Computed values

According to HSE06 hybrid DFT, the point defect Pt$_\text{Si}$ in C$_{2}$N$_{4}$Si (Pn$\bar{3}$m) (1 of 8 replaced) has a calculated largest gap near E$_{F}$ of 2.997 eV, a calculated gap between the highest occupied and lowest unoccupied levels of 0.705 eV, a total spin magnetic moment of the cell of 4 μ_B and a max. atomic spin moment m$_{s}$ of 1.832 μ_B. According to DD-RSH-CAM, La2HfZrO7 (Imma) has a calculated largest gap near E$_{F}$ of 7.046 eV and a calculated gap between the highest occupied and lowest unoccupied levels of 7.046 eV. According to HSEsol, the point defect P$_\text{S}$ (next to 2 Cd and 2 Mg) in Cd$_{3}$Mg$_{3}$S$_{2}$Te$_{4}$ (P1) (1 of 6 replaced) has a calculated largest gap near E$_{F}$ of 1.009 eV, a calculated gap between the highest occupied and lowest unoccupied levels of 0.628 eV, a total spin magnetic moment of the cell of 1 μ_B and a max. atomic spin moment m$_{s}$ of 0.289 μ_B. At the r2SCANh level, the point defect Br$_\text{Cl}$ (next to 1 Co) in Cl$_{5}$CoCs$_{3}$ (I4/mcm) (1 of 20 replaced) shows a calculated largest gap near E$_{F}$ of 3.793 eV, a calculated gap between the highest occupied and lowest unoccupied levels of 3.793 eV, a total spin magnetic moment of the cell of 12 μ_B and a max. atomic spin moment m$_{s}$ of 2.640 μ_B. According to LC-ωPBE, Cd$_{2}$Hg$_{5}$Te$_{7}$ (I$\bar{4}$m2) has a calculated largest gap near E$_{F}$ of 4.315 eV and a calculated gap between the highest occupied and lowest unoccupied levels of 4.315 eV. According to HSE06 hybrid DFT, Ag substituting for Pb (site 4 of 4) in Pb4Sn2SeTe5 (P3m1) (1 in 12) has a calculated largest gap near E$_{F}$ of 0.851 eV and a calculated gap between the highest occupied and lowest unoccupied levels of 0.000 eV. At the SOGGA11-X level, CoF$_{6}$Li$_{2}$Mg (R3) shows a calculated largest gap near E$_{F}$ of 8.800 eV, a calculated gap between the highest occupied and lowest unoccupied levels of 8.800 eV and a max. atomic spin moment m$_{s}$ of 2.795 μ_B. At the HSE06 hybrid DFT level, a neutral Te vacancy (next to 3 Mg and 1 Zn) in MgBeZn2Te4 (P3m1) (32-atom cell) shows a calculated largest gap near E$_{F}$ of 1.911 eV and a calculated gap between the highest occupied and lowest unoccupied levels of 1.911 eV. At the HSE06 hybrid DFT level, the point defect Sc$_\text{i}^{0}$ in InN$_{6}$Sc$_{3}$Y$_{2}$ (Pmm2) (24 atoms per supercell) shows a calculated largest gap near E$_{F}$ of 0.624 eV and a calculated gap between the highest occupied and lowest unoccupied levels of 0.000 eV. According to HSE06 hybrid DFT, the point defect Vac$_\text{S}^{0}$ (site 2 of 2) in F$_{3}$PS$_{4}$Sn$_{3}$ (R3) (33 atoms per supercell) has a calculated largest gap near E$_{F}$ of 2.904 eV and a calculated gap between the highest occupied and lowest unoccupied levels of 2.904 eV. According to WC, a neutral H interstitial in Na2SrPbCl6 (R3) (40-atom cell) has a calculated largest gap near E$_{F}$ of 3.360 eV and a calculated gap between the highest occupied and lowest unoccupied levels of 0.749 eV. At the HSE06 hybrid DFT level, the point defect Se$_\text{i}^{0}$ in Cd$_{5}$Se$_{6}$Zn (P3m1) (36 atoms per supercell) shows a calculated largest gap near E$_{F}$ of 1.349 eV and a calculated gap between the highest occupied and lowest unoccupied levels of 1.349 eV. According to HSE06 hybrid DFT, a neutral Mo vacancy (site 2 of 2) in ZnMoO4 (C2/m) (24-atom cell) has a calculated largest gap near E$_{F}$ of 4.147 eV and a calculated gap between the highest occupied and lowest unoccupied levels of 4.147 eV. As measured, undoped ZnMoO4 (wolframite, P2/c) has a band gap of 3.22 eV. At the HSE06+D3(BJ) level, O$_{4}$ScTa (P2/m) shows a calculated largest gap near E$_{F}$ of 5.010 eV and a calculated gap between the highest occupied and lowest unoccupied levels of 5.010 eV. At the DFT (PBEsol) level, the point defect Pd$_\text{Ge}$ in CdGeP$_{2}$ chalcopyrite (doped with 10% palladium) shows a calculated largest gap near E$_{F}$ of 0.373 eV and a calculated gap between the highest occupied and lowest unoccupied levels of 0.000 eV. Experiment gives undoped CdGeP2 (chalcopyrite, I-42d) a band gap of 1.72 eV. According to HSE06 hybrid DFT, GeO$_{8}$Zr$_{3}$ (I$\bar{4}$2m) has a calculated largest gap near E$_{F}$ of 5.777 eV and a calculated gap between the highest occupied and lowest unoccupied levels of 5.777 eV. According to DFT (PBEsol), the point defect Ba$_\text{La}$ in m-LaNbO$_{4}$ (1 of 4 replaced) (remark: doubtful: the moment doesn't fit the electron count, so bands are partly filled on this k-mesh) has a calculated largest gap near E$_{F}$ of 3.743 eV and a calculated gap between the highest occupied and lowest unoccupied levels of 0.000 eV. Experimentally, undoped LaNbO4 (monoclinic fergusonite, C2/c) has a band gap of 4.35 eV (powder, UV-vis diffuse reflectance). According to DD-RSH-CAM, the point defect Vac$_\text{Cl}^{0}$ (next to 1 Ag) in AgAuCl$_{6}$Fr$_{2}$ (I4/mmm) (30 atoms per supercell) has a calculated largest gap near E$_{F}$ of 0.859 eV and a calculated gap between the highest occupied and lowest unoccupied levels of 0.000 eV. According to LDA+U, the point defect Cd$_\text{Cu}$ in CuF$_{6}$Y (R$\bar{3}$) (1 of 4 replaced) has a calculated largest gap near E$_{F}$ of 4.655 eV and a calculated gap between the highest occupied and lowest unoccupied levels of 0.000 eV. At the GW (G₀W₀@HSE06) level, the point defect B$_\text{C}$ in C$_{2}$CrO$_{6}$Rb (R$\bar{3}$) (1 of 8 replaced) shows a calculated largest gap near E$_{F}$ of 3.041 eV and a calculated gap between the highest occupied and lowest unoccupied levels of 2.637 eV. According to HSE06 hybrid DFT, CrMnO$_{8}$Sb$_{2}$ (Cmmm) (remark: not the ground state) has a calculated largest gap near E$_{F}$ of 2.003 eV, a calculated gap between the highest occupied and lowest unoccupied levels of 2.003 eV and a max. atomic spin moment m$_{s}$ of 3.771 μ_B. At the HSEsol level, O$_{7}$V$_{2}$Zr (Pa$\bar{3}$) shows a calculated largest gap near E$_{F}$ of 4.147 eV and a calculated gap between the highest occupied and lowest unoccupied levels of 4.147 eV. When O7V2Zr (Pa-3) is measured, the optical gap is 2.05 eV (ceramic, 298 K, UV-vis absorption). At the r2SCAN-L level, O$_{6}$PdSr$_{2}$Te (C2/m) shows a calculated largest gap near E$_{F}$ of 1.490 eV and a calculated gap between the highest occupied and lowest unoccupied levels of 1.490 eV. According to HSE06 hybrid DFT, Sb substituting for Ag in chalcopyrite AgAlS2 (I-42d) (1 in 10) has a calculated largest gap near E$_{F}$ of 1.823 eV and a calculated gap between the highest occupied and lowest unoccupied levels of 1.823 eV. As measured, undoped AgAlS2 (I-42d) has a band gap of 3.13 eV (single crystal, room-temperature gap). At the DFT (PBEsol) level, the point defect Sc$_\text{Ti}$ (8-fold site) in Cs$_{4}$S$_{14}$Ti$_{3}$ (C2/c) (1 of 6 replaced) shows a calculated largest gap near E$_{F}$ of 1.151 eV and a calculated gap between the highest occupied and lowest unoccupied levels of 0.000 eV. At the HSE06 hybrid DFT level, the point defect Vac$_\text{O}^{0}$ in FrHO (Cmc2$_{1}$) (36 atoms per supercell) shows a calculated largest gap near E$_{F}$ of 4.010 eV and a calculated gap between the highest occupied and lowest unoccupied levels of 4.010 eV. At the DD-r2SCANH level, a neutral hydrogen vacancy defect in CuH3NCl (I213) (48 atoms per supercell) (remark: doubtful) shows a calculated largest gap near E$_{F}$ of 3.185 eV. According to HSEsol, CsMnO6At (P312) (remark: doubtful) has a calculated largest gap near E$_{F}$ of 1.972 eV. According to WC, the point defect Se$_\text{S}^{0}$ (site 1 of 2) in ordered CdS$_{0.6}$Se$_{0.4}$ (C2) (30 atoms per supercell) has a calculated largest gap near E$_{F}$ of 0.798 eV and a calculated gap between the highest occupied and lowest unoccupied levels of 0.798 eV. According to DFT (PBEsol), the point defect N$_\text{O}$ (site 4 of 6) in Al$_{4}$GeO$_{10}$Si (Amm2) (1 of 30 replaced) (remark: doubtful) has a calculated largest gap near E$_{F}$ of 2.469 eV. At the MS2 level, the point defect Hf$_\text{Zr}$ in half-Heusler GePdZr (F$\bar{4}$3m) (1 of 8 replaced) shows a calculated largest gap near E$_{F}$ of 0.632 eV and a calculated gap between the highest occupied and lowest unoccupied levels of 0.632 eV. According to DFT-LDA, a neutral As vacancy in RbPbAs (P63mc) (24-atom cell) (remark: doubtful: the cell, or its vacuum, may be too small for this result) has a calculated largest gap near E$_{F}$ of 0.269 eV.